Calculations on Ta2BeNb3 (No. 166) with MN12-SX yield a mean density of states in a window of roughly ±0.2 eV centred on EF of 0.645 states/eV per atom.
With vdW-DF-cx, we obtain for ScSb3Se4TeS (No. 6) a mixing energy relative to ScSb3Se4Te2 and ScSb3Se4S2 in the Pm structure of 20.51 meV per atom.
Calculations on RhPtNiAl3 (No. 156) (-3% biaxial strain in the (0001) plane) with PBEsol+DMFT yield a largest lasting magnetic moment of any d shell in the paramagnetic regime of 0.089 Bohr magnetons, a largest instantaneous d-shell magnetic moment of 1.082 Bohr magnetons and a QP mass enhancement of 1.134.
Calculations on Li4AgI5 (R3m) with r2SCAN+D3(BJ) (remark: doubtful: it includes the strain energy of another functional's geometry) yield a formation energy from the elements of -1.34 eV per atom.
With PET-OMat-S (machine-learned potential), we obtain for VFe4AlSn2 (No. 166) a formation energy from the elements of -0.04 eV per atom.
Calculations on ZrSi2O6 (No. 162) with vdW-DF-cx yield a calculated electronic band gap of 3.65 eV.
Calculations on BaZrAsPO8 (No. 8) (-0.8% biaxial strain in the (001) plane) with PBEsol yield a mean atomic volume of 15.2 Å^3/atom.
With HSE06, we obtain for LaAuSe2 (No. 58) a longest La bond length in the first coordination shell of 3.049 Å.
Calculations on Ca2CdP2 (P3m1) with PBEsol (remark: doubtful: two programs disagree under PBEsol) yield a κL (⊥ c, 300 K) of 2.354 W m⁻¹ K⁻¹.
Calculations on ZrTiHfS6 (No. 8) with HSE06+D3(BJ) yield a calculated lowest direct bandgap of 1.110 eV and a directionally averaged hole effective mass (harmonic mean) of 0.551 m_0.
With rVV10, we obtain for tin selenide (No. 42) a mean atomic volume of 30.1 Å^3/atom. In experiments on SnSe (Fm-3m), the volume is 27.27 Å³/atom (diffraction).
Calculations on Mg4TeS3 (No. 215) with PBEsol yield an electron effective mass of 0.29 m_0.